LAK predicts that the (0 1 0) facet of ordered Hf0.5Ti0.5O2 in Pc (15.8 Å film) (remark: doubtful: it includes the strain energy of another functional's geometry) has a surface energy γ of 0.94 J/m2.

PBE+D3(BJ) predicts that an atomically thin sheet of InS in P6_3/mmc (4 layers) has a harmonic average of the effective mass of holes over crystal directions of 2.654 m0.

PBE gives Al substituting for Si in Si4GeC3 in P-43m (1 in 16) a substitution energy E_sub of 0.27 eV.

RPBE gives the (0001) facet of Ru3Fe in P6_3/mmc (10.4 Å film) (remark: doubtful) a workfunction of 4.62 eV.

SevenNet-l3i5 (machine-learned potential) predicts that a P-on-Te substitution (PTe) in Ti2CTe2 in I4/mmm (1 in 10) (remark: doubtful: it includes the strain energy of another functional's geometry) has a substitution energy E_sub of 1.11 eV.

PET-OMat-S (machine-learned potential) predicts that SnGeSi4 in P3m1 has a stiffness matrix element C44 of 40.56 GPa, a Hill-averaged Poisson ratio of 0.229, a Vickers hardness (empirical model) of 6.857 GPa, a longitudinal sound velocity vl (polycrystalline) of 5.979 km/s, a speed of sound (shear waves, polycrystal) of 3.545 km/s and a Debye temperature (elastic) of 409.5 K.

PBE predicts that the (1 0 0) facet of MnCoAs2 in Pmn2_1 (5.2 Å film) has a net spin moment of 0.88 μB per atom.

PBE gives ZnCd3Mg2Te6 in C222 a lattice parameter along the a axis of 6.514 Å, a lattice parameter b of 19.55 Å and a cell parameter along the c axis of 6.493 Å.

PBEsol gives the (1 1 1) facet of CaF2-type Al2Pt (6.8 Å film) (remark: doubtful) a DOS within ~0.2 eV of EF of 0.407 states/eV per atom.

PBEsol predicts that the (0 1 0) facet of Ga2In3P3As2 in Imm2 (8.2 Å film) has a surface energy γ of 0.66 J/m2.

GW (G0W0 from PBE) predicts that TiZrSr2O6 in Fm-3m has a theoretical band gap of 4.19 eV.

PBE+D3(BJ) predicts that neutral antisite Al on the S sublattice (AlS) in ordered AlSe0.5S0.5 in P-6m2 (32-atom cell) has an average nearest-neighbor outward relaxation at the defect site of 0.360 Å and a maximum host-atom displacement of 0.423 Å.

rev-vdW-DF2 gives the (1 0 0) facet of SnZrSr2O6 in P4/mbm (8.7 Å film) a valence band maximum below the vacuum level of 6.16 eV.

PBE predicts that the (001) surface of Ti2NbCN2 in Immm (9.1 Å film) has a workfunction of 3.08 eV.

r2SCAN+D3(BJ) predicts that PbO in Pmn21 has a theoretical lowest direct band-gap energy E_dir of 2.184 eV. Experiment gives PbO (P4/nmm) a smallest direct gap of 2.84 eV (300 K, optical absorption).

PBEsol predicts that SnCuAu2 in P4mm has a lattice parameter along the a axis of 3.518 Å, a cell parameter along the c axis of 5.626 Å, a mass density of 13.74 g/cm³, a mean nearest-neighbor separation of 2.701 Å and a smallest interatomic separation of 2.700 Å.

PBE gives HfZrSiO6 in P2 a mean atomic volume of 21.0 A^3/atom.

PBE+D3(BJ) predicts that an atomically thin sheet of ordered SnS1.5Se0.5 in Pmc2_1 (1 layer) (remark: doubtful) has a valence band maximum below the vacuum level of 6.40 eV.

rev-vdW-DF2 gives the (11-20) surface of wurtzite SiGe in P63mc (3.9 Å film, hydrogen-capped) a theoretical band gap of 3.07 eV. Measurements on Si0.5Ge0.5 (alloy, amorphous) find an optical gap of 1.43 eV (film, hydrogenated a-Si,Ge:H, about 50 at.% Ge, magnetron sputtered, Tauc plot).

rev-vdW-DF2 predicts that neutral antisite Ge on the Sb sublattice (GeSb) in Ge2SbGaTe5 in P3m1 (36-atom cell) has an average nearest-neighbor outward relaxation at the defect site of -0.061 Å and a maximum host-atom displacement of 0.150 Å.

PBEsol gives Al2GaInO6 in Cm a mass density of 5.128 g/cm³, a mean nearest-neighbor separation of 1.851 Å, a lattice parameter along the a axis of 12.35 Å, a lattice parameter b of 3.074 Å, a cell parameter along the c axis of 5.857 Å and a lattice angle β of the conventional cell of 103.0 degrees.

HSE06@PBE gives the (0 1 0) facet of AlGa5P6 in Cm (17.3 Å film) a theoretical band gap of 1.71 eV.

SevenNet-l3i5+D3(BJ) (machine-learned potential) predicts that an atomically thin sheet of SnPb3O4 in Pm (1 layer) has a cleaving energy of 0.43 J/m2.

optB88-vdW predicts that NbMoB4 in Immm has a DOS within ~0.4 eV of EF of 0.418 states/eV per atom and an energy of mixing ΔE_mix (reference states: NbB2 and MoB2, both in space group P6/mmm) of -1.193 meV per atom.

PBEsol gives PbZrBa2O6 in I4/m a static relative permittivity of 31.2.

PBEsol gives a Ti-on-W substitution (TiW) (next to 2 Ge and 8 Si) in MoW2Ge2Si4 in Fmm2 (1 in 6) a DOS within ~0.4 eV of EF of 0.245 states/eV per atom.

PBE gives MgPt2In3 in R3m a lattice parameter along the a axis of 4.549 Å and a cell parameter along the c axis of 22.23 Å.

PBE gives the (0 0 1) facet of B1 HfN (20.4 Å film) a DOS within ~0.2 eV of EF of 0.325 states/eV per atom.

RPBE predicts that the (11-20) facet of GaInLi3 in R3m (4.6 Å film) (remark: doubtful) has a DOS within ~0.2 eV of EF of 0.371 states/eV per atom.

r2SCAN gives the (1 0 1) facet of defect stannite In2ZnSe4 in I-42m (5.1 Å film) a valence band maximum below the vacuum level of 6.50 eV.

PBEsol gives Fe substituting for Ni in CoPt2NiSi4 in Pm (1 in 4) a DOS within ~0.4 eV of EF of 0.268 states/eV per atom.

LDA gives the (1 1 0) facet of ordered PbS0.5Se0.5 in P4mm (12.3 Å film) a valence band maximum below the vacuum level of 4.85 eV.